Computed values

Formula, Space group, Method, Calculated bandgap energy [eV], measured
Pb3Ti2O7, I4/mmm, an optimally tuned hybrid with spin-orbit coupling, 2.48, -
FeTiTe, F-43m, HSE06, 2.03, -
Mn2FeNbO6, R3, r2SCAN+U, 1.85, -
LaBi2O4Br, P4/mmm, HSE06, 2.08, -
K3AsSe3, P213, HSE06, 3.00, -
Na2CoGaO4, P21, HSE06, 3.21, -
ZrGeTe4, Cmc21, HSE06, 0.75, band gap 0.5 eV (photoresponse onset)
NaInSe2, R-3m, HSE06, 1.84, -